Calculated properties

MnTe2 in Cmcm, Cr substituting for Mn, 1 in 8
functional: r2SCAN+rVV10
density of states within about 0.4 eV of the Fermi level: 0.331 states/eV per atom
spin polarisation near the Fermi level: -8.47 %
net spin moment of the cell: 0.701 μB
largest spin moment on one atom: 3.657 μB

MgSc2Hf in R-3m, (10-10) surface, 5.5 Å film
functional: rVV10
density of states within about 0.2 eV of the Fermi level: 1.578 states/eV per atom

(001)-oriented orthorhombic perovskite ZnGeO₃ surface, 7.5 Å thick film
functional: HSEsol
electron affinity: 5.01 eV

(001)-oriented orthorhombic CsMnO₄ surface in Pnma, 11.9 Å thick film
functional: r²SCAN
calculated band gap: 2.41 eV

KAuCdS₂ in P2/c
functional: HSE
calculated widest gap near the Fermi level: 2.964 eV
calculated gap between filled and empty levels: 2.964 eV

NiAs-type TiSe in P63/mmc, W substituting for Ti, 1 in 18
functional: r2SCAN+SOC
substitution energy: 3.27 eV

NbCoP in Pnma, (100) surface, 6.1 Å film
functional: MACE-MPA-0 (machine-learned potential)
surface energy: 2.59 J/m2

Sc₃Zn₂In in P4/mmm, W_Sc (8-fold site), 1 out of 12
functional: GGA-PBEsol
density of states within about 0.4 eV of the Fermi level: 0.684 states/eV per atom

Sc3Ga3Al2N8 in C2/m
functional: LC-ωPBE
calculated widest gap near the Fermi level: 8.115 eV
calculated gap between filled and empty levels: 8.115 eV

KAuC₂ in C2/m
functional: GGA-PBEsol
remark: doubtful: it relaxed to a cell whose proportions differ from the given one's by over 8%
volume: 23.2 Å³/atom

Ca2Pd2Bi in C2/c, (010) surface, 5.6 Å film
functional: GGA-PBEsol
surface energy: 0.82 J/m2

MnPd₆In in P4/mmm, neutral V_Mn, calculated in a cell of 32 atoms
functional: r²SCAN
mean outward shift of the defect site's first shell of neighbours: -0.012 Å
largest shift of a host atom: 0.013 Å

Ca₄MgAg₃ in P4/mmm
functional: AM05
density of states within about 0.4 eV of the Fermi level: 0.738 states/eV per atom

Zr₂Se₃Te in Cm
functional: rVV10
density of states within about 0.4 eV of the Fermi level: 0.211 states/eV per atom

(110)-oriented Hf₃Zr₂CN₄ surface in I4mm, 4.5 Å thick film
functional: HSE
density of states within about 0.2 eV of the Fermi level: 0.388 states/eV per atom

Cs₂SnCl₃Br in I4mm, Sb_Sn, 1 out of 5
functional: r²SCAN
lattice constant a: 5.583 Å
lattice constant c: 17.64 Å
mean distance from the doped site to its 6 nearest neighbours: 2.825 Å
change in volume per atom: 0.309 %

(100)-oriented La₃Al₂Sn₂ surface in Immm, 4.4 Å thick film
functional: HSE
remark: doubtful: it includes the strain energy of another functional's geometry
surface energy: 1.06 J/m2

HgPbTe₂ in P4/mmm
functional: HSE
calculated band gap: 0.00 eV

laitakarite (Bi₄Se₂S)
functional: MS1
density of states within about 0.4 eV of the Fermi level: 0.148 states/eV per atom

InPd₄Sb₃, (010) film, thickness t ≈ 11 Å (ordered-cell indices), P substitution at the outermost Sb sites
functional: HISS+SOC
work function: 5.08 eV

Pd5AuIn2 in I4/mmm, neutral Pd vacancy (next to 2 Au, 4 In and 6 Pd), 32-atom cell, from the pure elements
functional: r²SCAN
defect formation energy: 1.17 eV

Nb2CuAl3 in P63/mmc, (10-10) surface, 13.3 Å film
functional: HSE
density of states within about 0.2 eV of the Fermi level: 0.313 states/eV per atom

In₂GaTe₃ in C2/m
functional: r²SCAN
energy of formation: -0.33 eV/atom

Hf₂IrPd, (001) film, thickness t ≈ 9 Å (ordered-cell indices), Rh substitution at the outermost Ir sites
functional: GGA-PBEsol
calculated band gap: 0.00 eV

RbLiSnBr5Cl in P1
functional: SevenNet-l3i5+D3(BJ) (machine-learned potential)
bulk modulus: 12 GPa

Y3Ag3Si2Ge in P31m
functional: vdW-DF-C09
density of states within about 0.4 eV of the Fermi level: 0.197 states/eV per atom

Ga2AlAsSe3 in Cm
functional: HSE
lattice constant a: 13.13 Å
lattice constant b: 3.898 Å
lattice constant c: 6.859 Å
density: 4.581 g/cm³
mean distance to the nearest neighbour: 2.391 Å
β of the conventional cell: 98.85 °

WSi₂C₃ in P3m1, P_C (next to 4 Si), 1 out of 12
functional: BEEF-vdW
density of states within about 0.4 eV of the Fermi level: 0.322 states/eV per atom

TaAl₆, (101) film, approximately 8 Å thick, {771} in cubic notation, with indium replacing the outermost aluminum
functional: GGA-PBEsol
mean distance to the nearest neighbour: 2.748 Å
height between the outermost atoms: 8.943 Å
distance from a replaced site to the nearest atom of the rest of the film: 2.895 Å

Ti₄SnBiN₂ in P6̄m2, As_Bi, 1 out of 4
functional: r²SCAN
lattice constant a: 3.215 Å
lattice constant c: 13.07 Å
mean distance from the doped site to its 12 nearest neighbours: 3.036 Å
change in volume per atom: -2.413 %

powellite (CaMoO₄)
functional: GGA-PBEsol
volume: 12.8 Å³/atom
experimental value: volume = 12.99 Å³/atom (298 K, diffraction)

(110)-oriented Cs₂In₂As₂O surface in C2/m, 12.1 Å thick film
functional: HSE12
calculated band gap: 1.80 eV